Computed values

B2 PdCu (space group Pm-3m), -1.5% biaxial strain in the (110) plane
functional: PBEsol
volume per atom: 13 Å³ per atom
measured: unstrained PdCu (Pm-3m): volume 13.34 Å³/atom (diffraction)

HfWNbC3 (space group P3m1)
functional: PBEsol
volume per atom: 11 Å³ per atom

SiGe (space group Pmma, orthorhombic)
functional: r2SCAN
volume per atom: 21 Å³ per atom

MAX-phase Ti2AlN, (0001) plane strained biaxially by -2%
functional: BLYP
volume per atom: 13 Å³ per atom

L12 AlCu3 (space group Pm-3m)
functional: PET-OMAD-S (machine-learned potential)
volume per atom: 12 Å³ per atom

4H-Ag (space group P63/mmc), at 2.5 GPa
functional: PBE+rVV10L
volume per atom: 17 Å³ per atom
measured: Ag (P63/mmc) at ambient pressure: volume 18.04 Å³/atom (diffraction)

bcc chromium
functional: PBE
volume per atom: 12 Å³ per atom
measured: volume 11.99 Å³/atom (diffraction)

lead metaniobate (space group P-31m, trigonal)
functional: r2SCAN
volume per atom: 14 Å³ per atom
measured: PbNb2O6 (R3m): volume 13.62 Å³/atom (diffraction)

HfTaC2 (space group P4/mmm, tetragonal), superlattice period 1 + 1
functional: PBE
volume per atom: 12 Å³ per atom

Al2PAs (space group P-4m2)
functional: PBEsol
volume per atom: 22 Å³ per atom

Na2Zn (space group I4/mcm, tetragonal)
functional: r2SCAN
volume per atom: 26 Å³ per atom

α-magnesium antimonide, (0001) plane strained biaxially by -3%
functional: SevenNet-l3i5+D3(BJ) (machine-learned potential)
volume per atom: 25 Å³ per atom
measured: unstrained Mg3Sb2 (P-3m1): volume 26.18 Å³/atom (diffraction)

δ-Al3Ni2 (space group P-3m1)
functional: PET-MAD-S 1.6 (machine-learned potential)
volume per atom: 14 Å³ per atom

Y3TlZn2 (space group P-3m1, trigonal)
functional: LDA
volume per atom: 23 Å³ per atom

tungsten (space group Im-3m, cubic)
functional: GFN1-xTB (tight binding)
volume per atom: 17 Å³ per atom
measured: volume 15.85 Å³/atom (298 K, diffraction)

TaAlN2 (space group P3m1, trigonal)
functional: MACE-MPA-0 (machine-learned potential)
volume per atom: 12 Å³ per atom

cubic titanium hydride
functional: PW91
volume per atom: 7 Å³ per atom
measured: volume 7.42 Å³/atom (diffraction)

cubic gallium arsenide, at a pressure of 1 GPa
functional: GFN1-xTB (tight binding)
volume per atom: 24 Å³ per atom
measured: GaAs (F-43m) at ambient pressure: volume 22.59 Å³/atom (diffraction)

GaBAs2 (space group P-4m2, tetragonal)
functional: TPSS
volume per atom: 18 Å³ per atom

cubic gallium antimonide, -3% [001] uniaxial strain
functional: LAK
volume per atom: 30 Å³ per atom

face-centered cubic zirconium
functional: PBE
volume per atom: 23 Å³ per atom
measured: Zr (Im-3m): volume 23.72 Å³/atom (diffraction)

hcp lithium (space group P63/mmc, hexagonal)
functional: MEAM (force field)
volume per atom: 21 Å³ per atom
measured: volume 21.34 Å³/atom (78 K, diffraction)

TaAl (space group P4/mmm, tetragonal)
functional: PBEsol
volume per atom: 16 Å³ per atom

beta-brass (CuZn) (space group Pm-3m)
functional: PBEsol
volume per atom: 12 Å³ per atom
measured: volume 12.77 Å³/atom (diffraction)